| Formula | Space group | Case | Method | Result | experimental value |
|---|---|---|---|---|---|
| ZrTa3C4 | C2/m | -0.5% biaxial strain in the (001) plane | r2SCAN | longest distance from C to its first shell of neighbours 2.320 Å; strain normal to the (001) plane 0.248 % | - |
| rock-salt titanium carbide | Fm-3m | - | PBEsol | volume 9.9 Å³/atom | volume 10.13 Å³/atom (diffraction) |